r2SCAN meta-GGA run on La4InSnGe4 (space group P4/m) finished: volumetric mass density = 6.768 g/cm^3, nearest-neighbor distance averaged over all atoms = 2.886 Å, lattice parameter along the a axis = 7.706 Å, c = 4.460 Å, mean distance between the indium site and the 4 closest atoms = 3.074 Å
HSE06 hybrid DFT run on orthorhombic K2Au2TiTe4 (space group C222) finished: volumetric mass density = 6.057 g/cm^3, nearest-neighbor distance averaged over all atoms = 2.903 Å, lattice parameter along the a axis = 6.212 Å, lattice parameter b = 14.61 Å, c = 6.224 Å, mean distance between the titanium site and the 4 closest atoms = 2.613 Å
r2SCAN meta-GGA run on cubic BaCuZn3 (space group Pm-3m) finished: volumetric mass density = 6.048 g/cm^3, nearest-neighbor distance averaged over all atoms = 2.586 Å, lattice parameter along the a axis = 4.777 Å, mean distance between the copper site and the 6 closest atoms = 2.388 Å
DFT (PBEsol) run on monoclinic MnNi6 (space group C2/m) finished: volumetric mass density = 9.135 g/cm^3, nearest-neighbor distance averaged over all atoms = 2.433 Å, lattice parameter along the a axis = 10.70 Å, lattice parameter b = 2.468 Å, c = 6.032 Å, conventional unit-cell parameter β = 111.7 degrees
DFT (PBEsol) run on tetragonal CeRu2Si2 (space group I4/mmm) finished: volumetric mass density = 7.989 g/cm^3, nearest-neighbor distance averaged over all atoms = 2.530 Å, lattice parameter along the a axis = 4.155 Å, c = 9.595 Å, mean distance between the cerium site and the 16 closest atoms = 3.185 Å [expt.: a = 4.197, c = 9.797 Å (body-centred tetragonal ThCr2Si2 type, diffraction)]
DFT (PBEsol) run on rhombohedral Fe3Cu3C2 (space group R32) finished: volumetric mass density = 7.928 g/cm^3, nearest-neighbor distance averaged over all atoms = 1.888 Å, lattice parameter along the a axis = 4.589 Å, c = 13.17 Å, mean distance between the iron site and the 2 closest atoms = 1.829 Å
r2SCAN meta-GGA run on orthorhombic AgIn3 (space group Pmmn) finished: volumetric mass density = 7.934 g/cm^3, nearest-neighbor distance averaged over all atoms = 3.060 Å, lattice parameter along the a axis = 3.304 Å, lattice parameter b = 4.116 Å, c = 13.92 Å, mean distance between the indium site and the 12 closest atoms = 3.300 Å
r2SCAN+rVV10 run on orthorhombic SrSnS2 (space group Amm2) finished: volumetric mass density = 4.573 g/cm^3, nearest-neighbor distance averaged over all atoms = 2.709 Å, lattice parameter along the a axis = 4.279 Å, lattice parameter b = 4.012 Å, c = 11.44 Å, mean distance between the strontium site and the 5 closest atoms = 3.006 Å
r2SCAN meta-GGA run on tetragonal Sn2Zr2O (space group P4/mmm) finished: volumetric mass density = 7.269 g/cm^3, nearest-neighbor distance averaged over all atoms = 2.457 Å, lattice parameter along the a axis = 4.402 Å, c = 5.140 Å, mean distance between the Sn site and its first-shell neighbors = 3.190 Å
DFT (PBEsol) run on cubic ZrRuCoGa (space group F-43m) finished: volumetric mass density = 9.354 g/cm^3, nearest-neighbor distance averaged over all atoms = 2.645 Å, lattice parameter along the a axis = 6.108 Å, mean distance between the gallium site and the 8 closest atoms = 2.645 Å
r2SCAN+rVV10 run on trigonal MoW2S4Se2 (space group P-3m1) finished: volumetric mass density = 7.319 g/cm^3, nearest-neighbor distance averaged over all atoms = 2.447 Å, lattice parameter along the a axis = 3.254 Å, c = 18.55 Å, mean distance between the tungsten site and the 6 closest atoms = 2.481 Å
r2SCAN meta-GGA run on AuBi3O6 (space group P2/m) finished: volumetric mass density = 9.863 g/cm^3, nearest-neighbor distance averaged over all atoms = 2.146 Å, lattice parameter along the a axis = 3.972 Å, lattice parameter b = 5.669 Å, c = 6.989 Å, conventional unit-cell parameter β = 100.2 degrees
r2SCAN meta-GGA run on hexagonal Ag2PbHfO4 (space group P-6m2) finished: volumetric mass density = 8.311 g/cm^3, nearest-neighbor distance averaged over all atoms = 2.164 Å, lattice parameter along the a axis = 3.849 Å, c = 10.36 Å, mean distance between the hafnium site and the 2 closest atoms = 1.964 Å
HSE06 hybrid DFT run on cubic La2Pd2O7 (space group Fd-3m) finished: volumetric mass density = 7.019 g/cm^3, nearest-neighbor distance averaged over all atoms = 2.088 Å, lattice parameter along the a axis = 10.45 Å, mean distance between the palladium site and the 6 closest atoms = 2.023 Å
r2SCAN meta-GGA run on monoclinic PbSnO3 (space group C2/m), P = 6 GPa finished: volumetric mass density = 8.688 g/cm^3, nearest-neighbor distance averaged over all atoms = 2.078 Å, minimum Pb–neighbor distance d_min = 2.241 Å [expt.: PbSnO3 (phase not stated) at ambient pressure: density 8.1 g/cm³]
r2SCAN meta-GGA run on orthorhombic TaCoSi (space group Cmcm) finished: volumetric mass density = 11.33 g/cm^3, nearest-neighbor distance averaged over all atoms = 2.379 Å, lattice parameter along the a axis = 3.552 Å, lattice parameter b = 9.050 Å, c = 4.889 Å, minimum Co–neighbor distance d_min = 2.277 Å
rev-vdW-DF2 run on monoclinic CuSiS2Se (space group C2/m) finished: volumetric mass density = 3.776 g/cm^3, nearest-neighbor distance averaged over all atoms = 2.214 Å, lattice parameter along the a axis = 12.71 Å, lattice parameter b = 3.409 Å, c = 9.558 Å, conventional unit-cell parameter β = 94.28 degrees
DFT (PBEsol) run on orthorhombic MnBBiO (space group Pmc21) finished: volumetric mass density = 7.116 g/cm^3, nearest-neighbor distance averaged over all atoms = 1.931 Å, lattice parameter along the a axis = 3.304 Å, lattice parameter b = 9.370 Å, c = 4.383 Å, mean distance between the bismuth site and the 5 closest atoms = 2.659 Å
DFT (PBEsol) run on tetragonal ZrTa2Fe3 (space group P4/mmm), AFM, alternating (100) planes finished: volumetric mass density = 11.89 g/cm^3, nearest-neighbor distance averaged over all atoms = 2.620 Å
HSE06 hybrid DFT run on tetragonal In3AlAs2Sb2 (space group P-4m2) finished: volumetric mass density = 5.302 g/cm^3, nearest-neighbor distance averaged over all atoms = 2.661 Å, lattice parameter along the a axis = 4.393 Å, c = 12.41 Å, mean distance between the arsenic site and the 4 closest atoms = 2.600 Å
DFT (PBEsol) run on rhombohedral La4Tl3 (space group R-3) finished: volumetric mass density = 9.216 g/cm^3, nearest-neighbor distance averaged over all atoms = 3.232 Å, lattice parameter along the a axis = 14.66 Å, c = 6.785 Å, mean distance between the thallium site and the 10 closest atoms = 3.422 Å
r2SCAN meta-GGA run on orthorhombic Pd2CuAuZn (space group Cmcm) finished: volumetric mass density = 12.39 g/cm^3, nearest-neighbor distance averaged over all atoms = 2.634 Å, lattice parameter along the a axis = 4.010 Å, lattice parameter b = 17.66 Å, c = 4.079 Å, mean distance between the copper site and the 12 closest atoms = 2.780 Å
DFT (PBEsol) run on Pd2PTe3 (space group P-3m1) finished: volumetric mass density = 7.856 g/cm^3, nearest-neighbor distance averaged over all atoms = 2.582 Å, lattice parameter along the a axis = 7.895 Å, c = 4.907 Å, mean distance between the phosphorus site and the 3 closest atoms = 2.483 Å
DFT (PBEsol) run on orthorhombic Mn2AlGaGe2 (space group Imma), AFM, alternating (110) planes finished: volumetric mass density = 6.621 g/cm^3, nearest-neighbor distance averaged over all atoms = 2.513 Å